Computed values

We ran r²SCAN on chalcopyrite CuInSe2 (nonmagnetic calculation) and found that its volume per atom is 25 Å³/atom. As measured, CuInSe2 (I-42d) has a volume of 24.26 Å³/atom (diffraction).
We ran HSE on Cd2ZnTe2Se (space group Imm2) and found that its volume per atom is 31 Å³/atom.
We ran r²SCAN on rhombohedral Fe2Co2Al7 (space group R-3m, no. 166) and found that its volume per atom is 15 Å³/atom.
We ran r²SCAN on orthorhombic Ca3Pd4P4 (space group Pmmm, no. 47) and found that its volume per atom is 18 Å³/atom.
We ran HSE06+D3 on tetragonal Ag2CdSiTe4 (space group I-42m, no. 121) and found that its volume per atom is 30 Å³/atom.
When Tb2Ta2C3 (space group C2/m) is calculated with r²SCAN, the volume per atom is 16 Å³/atom.
We ran r²SCAN on tetragonal ErMo2Al4 (space group I4/mmm, no. 139) and found that its volume per atom is 17 Å³/atom.
We ran r2SCAN+rVV10 on orthorhombic Sc4C5 (space group Pbam, no. 55) and found that its volume per atom is 13 Å³/atom.
When trigonal LaMnSbO6 (space group P312, no. 149) is calculated with r2SCANh, the volume per atom is 13 Å³/atom.
When orthorhombic Ca2CdO3 (space group Cmcm, no. 63) is calculated with HSE, the volume per atom is 16 Å³/atom.
When orthorhombic Mg2CdZnSe4 (space group Pmn2_1, no. 31) is calculated with r²SCAN, the volume per atom is 26 Å³/atom.
We ran r²SCAN on monoclinic MgZn23Ga24O24N24 (space group Cm, no. 8) and found that its volume per atom is 12 Å³/atom.
We ran r²SCAN on Sr4FePtO8 (space group Cmmm) and found that its volume per atom is 14 Å³/atom.
When monoclinic YCuTe2 (space group P2/m, no. 10) is calculated with r²SCAN, the volume per atom is 28 Å³/atom.
When Ba16CaMn7I48 (space group P-1) is calculated with r2SCAN+U+rVV10, the volume per atom is 40 Å³/atom.
When tetragonal Ra3GeO5 (space group I4/mcm, no. 140) is calculated with r²SCAN, the volume per atom is 19 Å³/atom.